tetragonal LiBa₄Ga₅Se₁₂ in P-42₁c, #114
functional: vdW-DF3-opt2
heat of formation: -1.24 eV per atom

Cr3Si-type triniobium aluminide
functional: optB88-vdW
cell volume per atom: 17.5 Å³ per atom

triclinic potassium dimolybdate in P-1, #2
functional: RPBE
remark: it relaxed far from the starting structure; of the electrons alone, at long wavelengths
refractive index: 1.68
birefringence magnitude: 0.214

rock-salt SmTe in Fm-3m, 4f electrons in the valence
functional: revPBE
longitudinal sound speed: 3.07 km/s
shear wave velocity: 1.86 km/s
characteristic Debye temperature Θ: 181 K
experimental value: Debye temperature 151 K (NaCl type, 298 K, diffraction, X-ray Debye-Waller factors)

forsterite (magnesium orthosilicate)
functional: revPBE
unit cell dimension a: 10.430 Å
b-axis lattice constant: 6.101 Å
c: 4.831 Å
experimental value: a = 10.203, b = 5.982, c = 4.752 Å (295 K, diffraction, on the paper's own axes)

triclinic Ag₆Mo₁₀O₃₃ in P-1, #2
functional: RPBE
remark: it relaxed far from the starting structure
electronic dielectric constant: 3.33

cubic nickel in Fm-3m, #225
functional: r2SCAN+rVV10
net magnetic moment μ: 0.74 Bohr magnetons per atom
experimental value: saturation moment per atom 0.606 μB (at absolute zero)

brown phase BaNd₂CuO₅
functional: r2SCANh
remark: 4f levels left out
theoretical band gap Eg: 2.92 eV

triclinic AgBiP₂S₆ in P-1, #2, r2SCAN+rVV10 optimized structure
functional: DD-r2SCANH with spin-orbit coupling
theoretical direct band gap: 1.96 eV
experimental value: band gap 1.7 eV (powder, 295 K, diffuse reflectance)

trigonal cesium antimony bromide in P-3m1, #164, r2SCAN+rVV10 optimized structure
functional: HSE06
theoretical band gap Eg: 2.38 eV
experimental value: optical gap 2.52 eV (powder, absorption edge)

tetragonal lithium yttrium fluoride
functional: revPBE+D3
heat of formation: -3.73 eV per atom

HfB2O5 in P21/c
functional: r2SCAN+D3
theoretical band gap Eg: 5.02 eV

monoclinic Bi₂CdS₄ in C2/m, #12
functional: HSE06, corrected for spin-orbit coupling
theoretical band gap Eg: 1.74 eV

ZnWO4 in P2/c
functional: r2SCAN+rVV10
elastic stiffness coefficient c33: 308 GPa
elastic stiffness coefficient c44: 71.3 GPa
elastic stiffness coefficient c66: 32.4 GPa

triclinic La₄Cu₆MnS₁₀ in P-1, #2
functional: r2SCAN+D4
cell volume per atom: 19.1 Å³ per atom
experimental value: volume 19.36 Å³/atom (diffraction)

tetragonal bismuth copper oxyselenide in P4/nmm, #129
functional: BLYP
bulk modulus B: 60 GPa
experimental value: bulk modulus 83 GPa (powder, synchrotron XRD in diamond anvil cell)